{"compound": "Mg2Zn2STe3(010) surface", "space_group": "Cm, no. 8", "system": "8.5-Å-thick slab", "method": "GGA-PBEsol", "surface energy [J/m2]": 0.29}
{"compound": "orthorhombic dimolybdenum carbide(010) surface", "system": "9.1-Å-thick slab", "method": "GGA-PBE", "density of states within about 0.2 eV of the Fermi level [states/eV per atom]": 0.697}
{"compound": "In4AsSb3", "space_group": "R3m", "method": "GGA-PBEsol", "lattice constant a [Å]": 4.538, "lattice constant c [Å]": 44.45}
{"compound": "CoNiSi4", "space_group": "R-3m, no. 166", "system": "Zn substituting for Si (4-fold site), substitution level 1/16", "method": "PET-OMAD-S (machine-learned potential)", "substitution energy [eV]": 0.56}
{"compound": "NaZnAs", "space_group": "P4/nmm, no. 129", "system": "neutral interstitial Zn, supercell of 24 atoms", "method": "r²SCAN", "largest shift of a host atom [Å]": 0.339}
{"compound": "cubic gallium(III) phosphide(110) surface", "system": "15.6-Å-thick slab", "experimental value": "ionisation energy = 5.95 eV ((110) face)", "method": "GGA-PBE", "ionization energy [eV]": 5.32}
{"compound": "Zr3CN2", "space_group": "P-3m1", "method": "GGA-PBEsol", "lattice constant a [Å]": 3.254, "lattice constant c [Å]": 7.941, "density [g/cm³]": 7.153, "mean distance to the nearest neighbour [Å]": 2.283, "shortest distance between two atoms [Å]": 2.274}
{"compound": "gold (Au)", "space_group": "Fm-3m, no. 225", "method": "DFT-LDA", "density of states within about 0.2 eV of the Fermi level [states/eV per atom]": 0.298, "mean Fermi velocity [10⁵ m/s]": 13.06}